Simulation summary

At the GGA-PBE level, tantalum nickel ruthenium silicide (Ta₃Ni₂RuSi₃) (space group Amm2) shows an E_form of -0.61 eV/atom. At the GGA-PBE level, Nb (space group Im-3m) shows an E_form of 0.00 eV/atom. At the GGA-PBEsol level, intermetallic LaScNi₄ (space group F-43m) shows a density ρ of 7.98 g/cm³ and a density of states at the Fermi level of 0.41 per eV per atom. At the HSE06 level, lithium lead ytterbium fluoride (Li₂PbYbF₆) (space group Fm-3m) shows a calculated VBM–CBM gap of 2.78 eV. According to PBE force theorem, ordered Fe₃Ga₀.₅Al₀.₅ (space group P4/mmm) (transition: Curie) has a Weiss constant θ from force-theorem J_ij of 1733 K, a magnon bandwidth from the magnetic force theorem of 539 meV and a force-theorem spin wave stiffness coefficient of 538 meV Å². At the GGA-PBE level, Ti2VIr3Ga3 (space group P63/mmc) shows a shear modulus of 34.3 GPa and a Young modulus of 97 GPa. At the r2SCAN+U level, manganese iron molybdenum oxide (Mn₂FeMoO₆) (space group P1) shows an E_form of -1.94 eV/atom. At the GGA-PBE level, chromium manganese boride (CrMnB₂) (space group Pmc2₁) shows a volume per atom of 8.4 Å^3/atom. According to r²SCAN, calcium yttrium osmium oxide (Ca₂YOsO₆) (space group P2₁/c) has an E_form of -2.75 eV/atom. According to r2SCAN+rVV10, Ho1 Li1 P2 S6 (space group P-31c) has a bulk modulus K of 25 GPa. At the r2SCAN+rVV10 level, NiAs-type MnTe shows an E_form of -0.56 eV/atom. Experiment gives it a formation enthalpy of -111.3 kJ/mol (powder, 298 K, calorimetry). According to RPBE, VWC2 (space group P63/mmc) (compare: mixture) has a GGA-RPBE atomic volume of 9.98 Å^3/atom and a RPBE enthalpy of formation ΔH_f at 0 K of -0.253 eV/atom. At the r²SCAN level, intermetallic NaIr₄Ga₂ (space group P4₂/mnm) shows a total magnetic moment per atom of 0.22 μB/atom. At the GGA-PBE level, GdB6 (space group Pm-3m) shows a total magnetic moment per atom of 0.00 μB/atom. According to r²SCAN, barium copper thorium sulfide (Ba₂Cu₄Th₃S₁₀) (space group Fmm2) has an E_form of -1.70 eV/atom. According to r²SCAN, C4 Co1 N3 (space group R-3c) has a total magnetic moment per atom of 0.25 μB/atom. According to r²SCAN, pyrochlore Nd₂Hf₂O₇ (remark: 4f moments left out) has a total magnetic moment per atom of 0.00 μB/atom. According to HSE06, Se5 Te1 W3 (space group Cm) has a calculated E_g (direct) of 1.77 eV. At the GGA-PBE level, Hf2Pd (space group I4/mmm) shows a bulk modulus K of 135 GPa. According to r2SCAN with spin-orbit coupling, ordered Cs₀.₇₅Na₀.₂₅Pb (space group Cmcm) has a valence-band-edge spin splitting calculated with r²SCAN of 0.000 meV, a r2SCAN Rashba coefficient α_R at the valence band maximum of 0.00 eV Å, a spin splitting at the bottom of the conduction band with the r2SCAN meta-GGA of 0.000 meV, a CBM Rashba splitting parameter calculated with r²SCAN of 0.00 eV Å and a ΔE_valley (VBM, r2SCAN) of 0.000 meV. At the r²SCAN level, C1 Ca2 Co2 Si1 (space group Immm) shows a total magnetic moment per atom of 0.00 μB/atom. According to r²SCAN, B1 Fe4 P1 (space group Pmn2₁) has an E_form of -0.24 eV/atom. According to r²SCAN, iron cobalt germanide (FeCo₂Ge₆) (space group P-3m1) has a density ρ of 7.43 g/cm³, a crystal binding energy relative to isolated atoms of 4.09 eV/atom and a density of states at the Fermi level of 0.311 per eV per atom. At the HSE06 level, Cd1 Si1 Te4 Zn1 (space group I-4) shows a calculated VBM–CBM gap of 1.93 eV.